First-principles data

When 1T-platinum disulphide is calculated with HSE06+D3(BJ), the volume per atom is 16.9 Å³/atom. Experiment gives PtS2 (P-3m1) a volume of 18.26 Å³/atom (diffraction).
When a germanium-for-phosphorus substitution (site 4 of 5) in B6P5Sb [Cm] (1 out of 10) is calculated with PBEsol+D3 (remark: doubtful: it includes the strain energy of another functional's geometry), the ΔE_sub is 1.81 eV.